Simulation summary

We ran r2SCAN on Bi<sub>2</sub>OS<sub>2</sub> (Cmc2<sub>1</sub>) and found that its lowest zone-centre optic mode frequency (negative when imaginary) is 38.45 cm⁻¹, its isotropic average of the lattice thermal conductivity tensor at 300 K is 1.284 W m-1 K-1 and its isotropic average of the lattice thermal conductivity tensor at 300 K in the absence of isotopic disorder is 1.284 W m-1 K-1.
We ran HSE06 on NbHfC (Fmmm) and found that its calculated energy gap is 0.0 eV.
We ran PET-OMat-S (machine-learned potential) on Ga<sub>3</sub>BNAs<sub>3</sub> (Pmm2) and found that its lowest zone-centre optic mode frequency (negative when imaginary) is 60.39 cm⁻¹.
We ran PBEsol on SrAu2P (I-4m2) and found that its lowest zone-centre optic mode frequency (negative when imaginary) is 62.06 cm⁻¹, its phonon resistivity ρ<sub>ph</sub> perpendicular to c at T = 300 K is 117.3 micro-ohm cm, its phonon resistivity ρ<sub>ph</sub> parallel to c at T = 300 K is 73.69 micro-ohm cm, its electron-phonon mass enhancement parameter λ is 1.005 and its electron MFP at 300 K is 2.713 nm.
We ran MACE-MPA-0 (machine-learned potential) on Al<sub>3</sub>TaTi<sub>2</sub> (P2/m) and found that its G<sub>VRH</sub> is 68.93 GPa, its E<sub>VRH</sub> is 178.5 GPa, its Hill-averaged Poisson ratio is 0.295, its v<sub>L</sub> (polycrystal) is 6.244 km/s, its polycrystalline transverse sound velocity is 3.368 km/s and its Debye temperature derived from elastic moduli is 441.5 K.
When CdScLaMg (F-43m) (+2% strain along the [100] axis, no transverse cell relaxation) is calculated with SevenNet-0 (machine-learned potential) (remark: without LO-TO splitting), the highest phonon wavenumber at q = 0 (without LO–TO splitting) is 153 cm⁻¹.
When Al<sub>4</sub>NP<sub>2</sub>As (P-4m2) is calculated with PBEsol, the electron effective mass m* is 0.19 mₑ.
We ran PBEsol on IrN2 (P21/c) (+1.2% biaxial strain in the (010) plane) and found that its lowest zone-centre optic mode frequency (negative when imaginary) is 172.1 cm⁻¹.
We ran r2SCAN+rVV10 on Hf3Ru2Pt (P4/mmm) and found that its average DOS within approximately ±0.2 eV of the Fermi level is 0.533 states/eV per atom.
When trigonal Sn2SSeTe2 (P3m1) (+1% biaxial strain in the (0001) plane) is calculated with rVV10 (remark: doubtful: it relaxed to a cell whose proportions differ from the given one's by over 8%), the calculated energy gap is 0.0 eV.
When Cd<sub>5</sub>SSe<sub>3</sub>Te (R3m) is calculated with SevenNet-l3i5 (machine-learned potential), the G<sub>VRH</sub> is 18.89 GPa, the E<sub>VRH</sub> is 51.32 GPa, the elastic constant C<sub>11</sub> is 83.38 GPa, the elastic constant C<sub>12</sub> is 51.18 GPa, the elastic constant C<sub>13</sub> is 45.11 GPa and the elastic constant C<sub>33</sub> is 92.33 GPa.
We ran HSE06 on ZrAl3-type InPd<sub>3</sub> (biaxially strained by +1% in the (100) plane) and found that its average DOS within approximately ±0.2 eV of the Fermi level is 0.140 states/eV per atom, its strain energy is 1.908 meV atom⁻¹ and its average in-plane normal stress (+ tensile, − compressive) is 1.813 GPa.
When SnTiS<sub>3</sub>Se (Pm) (at 8 gigapascals) is calculated with HSEsol, the average DOS within approximately ±0.2 eV of the Fermi level is 0.122 states/eV per atom.
We ran r2SCAN on Zn<sub>3</sub>Hg<sub>2</sub>S<sub>2</sub>Te<sub>3</sub> (Imm2) (ε_[100] = -2%, uniaxial) and found that its strain energy is 2.149 meV atom⁻¹ and its applied uniaxial stress (σ > 0 for tension) is -1.272 GPa.
We ran HSE06 on ScGe<sub>2</sub>SbSeS<sub>4</sub> (Cm) and found that its calculated energy gap is 1.6 eV.
We ran r2SCAN+D3(BJ) on N<sub>2</sub>O (nitrous oxide) (Pnma) (at 4 gigapascals) and found that its lowest zone-centre optic mode frequency (negative when imaginary) is 41.74 cm⁻¹.
When CuPt4 (I4/m) (+0.8% biaxial strain in the (001) plane) is calculated with r2SCAN+SOC, the atomic volume is 15 Å3/atom.
We ran HSE06 on AuScBaTe<sub>3</sub> (Cmcm) and found that its atomic volume is 30 Å3/atom.
When InScLiCa (F-43m) is calculated with r2SCAN, the lowest zone-centre optic mode frequency (negative when imaginary) is 128.0 cm⁻¹.
When Sn<sub>2</sub>AgCuSc<sub>2</sub>S<sub>6</sub> (Cm) (ε_[100] = +2%, uniaxial) is calculated with PBEsol, the calculated energy gap is 0.6 eV.
When Cu<sub>4</sub>CdCaO<sub>6</sub> (Pmm2) (biaxially strained by +1.5% in the (100) plane) is calculated with r2SCAN (remark: without LO-TO splitting), the highest phonon wavenumber at q = 0 (without LO–TO splitting) is 603 cm⁻¹.
We ran DD-RSH-CAM on Zn<sub>7</sub>MgO<sub>8</sub> (P3m1) and found that its calculated energy gap is 4.4 eV.
We ran MVS on Fe<sub>2</sub>CuIO<sub>6</sub> (R3) and found that its largest local magnetic moment (spin contribution) is 3.972 Bohr magnetons.
We ran PBEsol on zinc-blende SiGe (F-43m) and found that its atomic volume is 21 Å3/atom.
When Mg2Ta2O7 (C2/m) is calculated with HSEsol, the calculated direct band gap is 5.739 eV and the direction-averaged hole mass m<sub>h</sub> (harmonic mean) is 1.493 mₑ.
When HfO<sub>2</sub> (hafnium oxide) (Pnma) is calculated with r2SCAN+D3(BJ)-ATM, the atomic volume is 12 Å3/atom. In experiments on HfO2 (P21/c), the volume is 11.53 Å³/atom (diffraction).
When OsZrSi (P-62m) (constrained to the ZrOsGe lattice) is calculated with HISS, the calculated energy gap is 0.0 eV. In experiments on unstrained OsZrSi (Pnma), the band gap is 0 eV (a metal, no gap).
When Ag2AlBTeSe3 (P1) is calculated with PET-OMAD-S (machine-learned potential), the enthalpy of formation is -0.2 eV atom⁻¹.
When Ga<sub>4</sub>Ta<sub>2</sub>Sc (I4/mmm) is calculated with MACE-MPA-0 (machine-learned potential), the enthalpy of formation is -0.4 eV atom⁻¹.
When GaAlAg<sub>2</sub>O<sub>4</sub> (P-6m2) (periodic 2/2 multilayer) is calculated with PBEsol, the G<sub>VRH</sub> is 55.54 GPa, the E<sub>VRH</sub> is 149.6 GPa and the Hill-averaged Poisson ratio is 0.347.
When Mo<sub>3</sub>Ru<sub>2</sub>Nb (Amm2) is calculated with r2SCAN, the mass density is 10.48 g/cm³, the ⟨d<sub>NN</sub>⟩ is 2.625 Å, the lattice constant a is 3.109 Å, the b is 4.383 Å, the cell length c is 13.55 Å and the average first-shell bond length around the Ru site is 2.849 Å.
When CsRbH4N2 (Pm) is calculated with rMS-RPBEl (remark: doubtful: it includes the strain energy of another functional's geometry), the enthalpy of formation is -0.2 eV atom⁻¹.